compound, space group, theory, volume [Å³ per atom], lab value
Zn2SrSb2, "P-3m1, #164", r2SCAN+rVV10, 27, volume 27.06 Å³/atom (diffraction)
Mg3TeSe2, "Immm, #71", r2SCAN+rVV10, 22, -
ZrLi2TeO6, "R3, #146", r2SCAN+rVV10, 11, volume 10.70 Å³/atom (diffraction)
CuPtTb2, "P2_1/m, #11", r²SCAN, 22, -
Ta6Si5, "Ibam, #72", r²SCAN, 15, -
Al2NiY, "Cmcm, #63", r²SCAN, 18, -
GaGeBi, "I4mm, #107", r2SCAN+rVV10, 24, -
Ni6MnAs, "P4/mmm, #123", r2SCAN+rVV10, 11, -